formula; symmetry; lab value; functional; atomic volume [Å^3/atom]
As3 Lu2 Ni14; R-3m, #166; -; DFT-r2SCAN; 12.4
F2 Fe1; C2/m, #12; F2 Fe1 (P42/mnm): volume 12.16 Å³/atom (diffraction); DFT-HSE06; 13.0
La2BrCl2; R3m; -; HSEsol; 28.4
B6 Ba2 O12 Zn1; P-1, #2; volume 12.31 Å³/atom (diffraction); DFT-r2SCAN; 12.3
ScCo2Al; Fm-3m; -; DFT-r2SCAN; 13.1
Fe1 Ge1 H1 O4; P21, #4; -; r2SCAN+U; 8.7
B6 Nb1 V2; P6/mmm, #191; -; DFT-r2SCAN; 8.2
Li1 Np1 O6 Sr2; P21/c, #14; -; DFT-PBE; 14.2
FeScTa2O8; P2/m; -; r2SCAN+U; 11.5
LiY2CuSe4; P3m1; -; DFT-r2SCAN; 24.2
La3InC; Pm-3m; -; r2SCAN+rVV10; 28.6
B6 Li7; P-6m2, #187; -; DFT-PBE; 10.2
He2 Ni1 O2; R-3m, #166; -; r2SCAN+rVV10; 12.5
Sb1 V2; Pmmn, #59; -; DFT-r2SCAN; 17.6
Li3Ni2H10; Fmmm; -; DFT-r2SCAN; 8.3
BeB2S4; P42/m; -; DFT-r2SCAN; 24.0
K4 Te3; P4/mmm, #123; -; r2SCAN+rVV10; 41.0
Co1 Ge1 O3; Fdd2, #43; Co1 Ge1 O3 (C2/c): volume 11.11 Å³/atom (diffraction); r2SCAN+U; 10.5
Be5 Fe1; P-3m1, #164; -; DFT-r2SCAN; 8.4
CsAgAu2S2; C2/m; -; r2SCAN+rVV10; 27.9
Ba2 Se4 Si1; P21/m, #11; -; r2SCANh; 30.8
K2 O6 Ru1 U1; Fm-3m, #225; -; DFT-r2SCAN; 13.5
F2 Mo1 O4 V1; P-1, #2; -; r2SCAN+rVV10; 12.0
Sm7Rh3; P63mc; -; DFT-r2SCAN; 27.1
Ag1 Co1 F3; P-1, #2; -; r2SCAN+U; 13.9
C1 Cs3 Ni1 O5; P-1, #2; -; r2SCAN+U; 22.0
Np2 O6 Tl1; P4bm, #100; -; DFT-r2SCAN; 17.3
In1 Sc1 Te4 Tl2; I-42m, #121; -; r2SCAN+rVV10; 32.9
Tl2AgCuTe2; P21/m; -; r2SCAN+rVV10; 25.8
Ce1 Cl6 Cs2; Fm-3m, #225; Ce1 Cl6 Cs2 (P-3m1): volume 32.48 Å³/atom (diffraction); r2SCAN+U; 34.1
Br9 In3 Rb2; P-3m1, #164; -; r2SCAN+rVV10; 32.4
Cr3 Ga1 Se6; P31m, #157; -; DFT-PBE; 23.4